DFT results

We ran DFT (r2SCAN) on BaMg3Zn2 (space group P6/mmm) and found that its E_f is -0.13 eV/atom. We ran DFT (r2SCAN) on RuNa₂F₆ (space group P3̄1m, no. 162) and found that its E_f is -2.51 eV/atom. When CaAl2O4 (space group I-4) is calculated with DFT (r2SCAN), the E_f is -3.25 eV/atom. Measurements on CaAl2O4 (amorphous) find a formation enthalpy of -3.38 eV/atom (298 K, glass). When SnFe₂I₈ (space group C2/m, no. 12) is calculated with r2SCAN+rVV10, the E_f is -0.36 eV/atom. When Sr2NiMoO6 (space group I4/m) is calculated with DFT (r2SCAN), the E_f is -2.53 eV/atom. Measurements on it find a formation enthalpy of -2418 kJ/mol (powder, 298.15 K, drop solution calorimetry). When Sn₂Au₇K₄ (space group R3̄m, no. 166) is calculated with DFT (r2SCAN), the E_f is -0.36 eV/atom. We ran r2SCAN+D4 on zirconium trichloride (ZrCl₃) (space group P6₃/mcm, no. 193) and found that its E_f is -2.10 eV/atom. Measurements on ZrCl3 (phase not stated) find a formation enthalpy of -179 kcal/mol, or -1.94 eV/atom (single crystal, 298.15 K). We ran DFT (r2SCAN) on CrRb₃Se₄ (space group Fmm2, no. 42) and found that its E_f is -1.01 eV/atom.